Q: What does GAM give for Li2O4SiZn (space group C2/m)?
A: The formation energy from the elements is -1.8 eV per atom.

As measured, C18H10Cl2O2S2 (P-1) at ambient pressure has an optical gap of 2.08 eV (295 K, optical spectroscopy).
Task: estimate the GW (G₀W₀@HSE06) result for C18H10Cl2O2S2 (space group P-1) (at 4.5 GPa).
Answer: calculated VBM–CBM gap 2.8 eV